compound; symmetry; case; method; remark; result; observed
Mn2Ga5; P4/mbm; -; DFT (r2SCAN); -; mean atomic volume 14.8 Å^3/atom; volume = 15.19 Å³/atom (293 K, diffraction)
Fe3 Mn1 V4(112); P4/mmm; -; DFT (r2SCAN); -; work function 3.91 eV; -
O5 V2; Pnma; -; r2SCANh; -; magnetization M 0.00 μ_B/atom; -
TaN2; C2/m; -; DFT (r2SCAN); -; mean atomic volume 14.9 Å^3/atom; -
Ca1 Cu1 Mn1 Se4 Zn1; Pc; -; DFT (r2SCAN); -; formation energy from the elements -0.93 eV atom⁻¹; -
cubic BaSO4; -; -; hybrid DFT (HSE06); -; calculated E_g 6.15 eV; -
Lu2 Mn1 O4; Cccm; -; r2SCAN+U; -; magnetization M 0.00 μ_B/atom; -
Ni1 Sb5 V3; Pmma; -; r2SCAN+rVV10; -; formation energy from the elements -0.15 eV atom⁻¹; -
Fe1 Li3 O4; P2/c; -; r2SCAN+U; -; mean atomic volume 8.2 Å^3/atom; -
BeB2C2; Pm; -; r2SCANh; -; magnetization M 0.00 μ_B/atom; -
Ba2 Bi1 Ga1 O5; Pbcm; -; r2SCAN+U; -; formation energy from the elements -2.39 eV atom⁻¹; -
ScTh3P2O3N; P3m1; -; Slack's formula on r2SCAN's elastic constants; -; Slack-model lattice thermal conductivity κ_L at 300 K 12.4 W/mK; -
C7 Nb10; C2/m; -; DFT (r2SCAN); -; magnetization M 0.00 μ_B/atom; -
Fe20 O32 Ti1; R32; -; r2SCAN+U; -; compression modulus 165 GPa; -
Al2 Te3; Cc; no spin; r2SCAN+rVV10; -; formation energy from the elements -0.52 eV atom⁻¹; Al2 Te3 (phase not stated): formation enthalpy = -78 kcal/mol, or -0.676 eV/atom (298 K, combustion microbomb calorimetry)
NaPbNdRhO6; P21; -; DFT (r2SCAN); 4f moments left out; magnetization M 0.00 μ_B/atom; -
Mg1 S1; P6_3/m; -; DFT (r2SCAN); -; electronic contribution to the dielectric constant from r2SCAN 3.70; Mg1 S1 (rock salt, Fm-3m): electronic permittivity = 5.1
Co2 F5 Li4 O4 P1; Cmc2_1; -; r2SCAN+U; -; "ρ_calc 3.36 g/cm^3; ΔE vs. competing phases 69 meV/atom"; -
TiAs; P63/mmc; -; DFT-PBEsol; -; magnetization M 0.00 μ_B/atom; -
Li1 Mo1 N2; P6_3/mmc; -; DFT (r2SCAN); -; "shear modulus G 75 GPa; elastic modulus 197 GPa"; -
La2 Te7 Y2; C2/m; no spin; r2SCAN+rVV10; -; formation energy from the elements -1.61 eV atom⁻¹; -
Gd3 Lu5 O12; R-3; -; DFT (r2SCAN); the magnetic order is undecided; magnetization M 0.00 μ_B/atom; -
Fe2 O5 Tc1; C2/c; -; r2SCAN+U; -; mean atomic volume 10.4 Å^3/atom; -
Li4 O1; P4/nmm; -; DFT (r2SCAN); -; "ρ_calc 1.11 g/cm^3; ΔE vs. competing phases 21 meV/atom; cohesive energy 3.00 eV atom⁻¹; DOS at E_F 0.20 per eV per atom"; -
Br7 Ir1 Pt1; C222; -; r2SCAN+rVV10; -; "ρ_calc 5.75 g/cm^3; ΔE vs. competing phases 14 meV/atom; cohesive energy 3.01 eV atom⁻¹"; -
Bi2CoSnO6; P21/c; -; HSE06+D3; -; calculated E_g 3.71 eV; -
ordered GeTe0.75S0.25(21-31); R3m; -; r2SCAN+rVV10; -; surface energy per unit area 0.40 J m⁻²; -
PbBi2MgO8; P-1; -; hybrid DFT (HSE06); -; calculated smallest direct gap 1.02 eV; -
Li2GeS3; Cmc21; -; DFT (r2SCAN); -; mean atomic volume 20.4 Å^3/atom; -
SrTiO; P2/c; -; the learned potential PET-MAD, at its own relaxed structure and not DFT's; -; "mean atomic volume of the MLFF-optimized structure 17.40 Å^3/atom; MLIP formation energy (MLIP-relaxed structures) -1.957 eV atom⁻¹; ΔE_MLIP vs. competing phases (all phases MLIP-relaxed) 61 meV/atom"; -
Fe3 O4; Cc; transition: Néel; HSE06 fit to orders; -; "mean-field T_N from exchange constants fitted to magnetic orderings in HSE06 795 K; θ_CW (HSE06, fit to magnetic configurations) -619 K"; -
Ag1 Cs2 N1 O4; Pca2_1; -; DFT (r2SCAN); -; mean atomic volume 21.1 Å^3/atom; -